formula	space group	case	method	remark	result	experiment
CaB2O4 (calcium metaborate)	Cccm	-	r2SCAN	-	density 3.087 g/cc; mean nearest-neighbour distance 1.614 Å; cell length a 4.055 Å; lattice parameter b 8.150 Å; cell parameter along the c axis 8.185 Å; mean distance d_avg of the 2 nearest atoms from the O site 1.487 Å	CaB2O4 (calciborite, Pccn): density 2.87 g/cm³ (single crystal, X-ray density, X-ray diffraction)
Sc6Sn2S	P-3m1	-	PBEsol	-	DOS within ~0.2 eV of E_F 1.004 states/eV per atom	-
Sc2MnCdC	P4/mmm	-	PBEsol	-	ΔE_f -0.41 eV/atom	-
Ti3WCu2	P4/mmm	-	LDA	-	DOS within ~0.2 eV of E_F 1.193 states/eV per atom	-
In5GaAlP7	R3m	-1.2% (0001) biaxial strain	HSE06	-	computed min. direct gap 1.548 eV	-
L12 PdCu3	Pm-3m	uniaxially strained by -2% along [111]	MS2	-	DOS within ~0.2 eV of E_F 0.368 states/eV per atom; average v_F 6.874 10⁵ m/s	-
TiSe2	C2/m	-	PET-MAD-S 1.6 (machine-learned potential)	-	volume 25.3 Å³ per atom	TiSe2 (P-3m1): volume 21.80 Å³/atom (diffraction)
Hf2CrMn3	R-3m	+1.2% (10-10) biaxial strain	r2SCAN	doubtful	DOS within ~0.2 eV of E_F 0.517 states/eV per atom; near-E_F spin polarization 34.42 %; largest local magnetic moment (spin contribution) 2.240 μ_B	-
BiInF6	P3	-	WC	doubtful: it includes the strain energy of another functional's geometry	ΔE_f -2.54 eV/atom	-
Mg2Sc2Ta	I4/mmm	-	revTPSS	-	DOS within ~0.2 eV of E_F 0.997 states/eV per atom	-
Al3N2As	Cmc21	+0.75% biaxial strain in the (001) plane	r2SCAN	-	volume 13.5 Å³ per atom	-
C12H10Cl2HgN2O4	P-1	P = 1 GPa	r²SCAN+D3(BJ)	doubtful	conduction-band effective mass 3.80 m_0	-
Rh2CoPtAl4	R-3m	-2% (0001) biaxial strain	PBEsol	-	DOS within ~0.2 eV of E_F 0.524 states/eV per atom; near-E_F spin polarization 17.55 %; largest local magnetic moment (spin contribution) 0.526 μ_B; strain energy per atom 13.63 meV/atom; mean in-plane stress (negative in compression) -8.357 GPa	-
A15 Cr3Pt	-	+2.25% (111) biaxial strain	r²SCAN-L	-	DOS within ~0.2 eV of E_F 1.555 states/eV per atom; strain energy per atom 8.538 meV/atom; mean in-plane stress (negative in compression) 4.881 GPa	-
NiO2 (nickel dioxide)	I4_1/amd	-	r²SCAN+rVV10	-	DOS within ~0.2 eV of E_F 0.572 states/eV per atom; total energy with respect to the P-3m1 structure 233.2 meV/atom	-
ordered Ga0.5Al0.5Bi	Pmm2	-3% (001) biaxial strain	r2SCAN	doubtful	strain energy per atom 12.99 meV/atom	-
Ca2LaRuO6	P-1	-	vdW-DF-cx	-	largest local magnetic moment (spin contribution) 1.889 μ_B	-
Fe2Ti3O8	C2/m	-	PBEsol	-	ΔE_f -2.43 eV/atom	-
BaCd2Pd	Cmcm	-	GAM	doubtful: it includes the strain energy of another functional's geometry	ΔE_f -0.27 eV/atom	-
MnO2 (manganese dioxide)	Pnnm	+1.5% (001) biaxial strain	PBEsol	-	volume 9.2 Å³ per atom	unstrained MnO2 (P42/mnm): volume 9.25 Å³/atom (diffraction)
ordered Ga0.625Al0.375P	Amm2	uniaxially strained by -2% along [001]	MACE-MPA-0 (machine-learned potential)	-	volume 20.7 Å³ per atom	-
HfZrSeO5	Pm	-	optPBE-vdW	-	conduction-band effective mass 0.55 m_0	-
W2TiO6	P-6m2	-	r²SCAN+rVV10	-	density 8.150 g/cc; mean nearest-neighbour distance 2.017 Å; cell length a 2.825 Å; cell parameter along the c axis 15.08 Å; mean distance d_avg of the 3 nearest atoms from the O site 2.017 Å	-
Mo4Cu3	Fmmm	fixed Mo4Ag3 cell	PBEsol	-	DOS within ~0.2 eV of E_F 0.780 states/eV per atom	-